## cobalt distannide (CoSn2) (I4/mcm, tetragonal), (001) in-plane biaxial strain of +3%
DFT-PBE results
volume: 19.4 Å³ per atom
measured: unstrained CoSn2 (I4/mcm): volume 18.42 Å³/atom (diffraction)

## Bi2GaSbTe6, sheet, on the lattice of Bi2InSbTe6
DFT-PBE results
ionization potential: 5.03 eV

## NbOBrI, 2D sheet, under an in-plane biaxial strain of -1.5%
rVV10 results
remark: doubtful
ionization potential: 5.51 eV

## WSSe (P-6m2)
PBE+D3(BJ) results
shear modulus (Hill average): 47.42 GPa
Young's modulus (Hill average): 113.2 GPa
elastic constant C11: 227.8 GPa
elastic constant C12: 44.41 GPa
elastic constant C13: 11.60 GPa

## PbWO5 (I4mm)
DFT-PBE results
mean electron mass: 0.53 electron masses

## GaB2N2P (P3m1, trigonal)
DFT (LDA) results
lowest optical phonon at the zone centre (negative if imaginary): 148.2 cm⁻¹

## Cd3AsBi (Cmme, orthorhombic)
PET-MAD-S 1.6 (machine-learned potential) results
volume: 28.7 Å³ per atom

## wurtzite cuprous chloride (P63mc, hexagonal), uniaxially strained by -0.8% along [1-100]
DFT-PBE results
remark: without LO-TO splitting
top optical phonon: 247 cm⁻¹
measured: unstrained CuCl (F-43m): highest zone-centre phonon 173 cm⁻¹ (single crystal, 80 K, Raman)

## CoFePt2 (P4/mmm, tetragonal)
PET-OMat-S (machine-learned potential) results
remark: not the ground state
volume: 13.1 Å³ per atom

## LaPdSn (F-43m, cubic)
DFT (LDA) results
density of states within about 0.2 eV of the Fermi level: 1.642 states/eV per atom
mean Fermi velocity: 2.031 10⁵ m/s

## FePt2Pd (P4/mmm)
EAM (force field) results
remark: not the ground state
bulk modulus: 260 GPa

## TlBi (R-3m, rhombohedral)
DFT-PBEsol results
theoretical band gap: 0.00 eV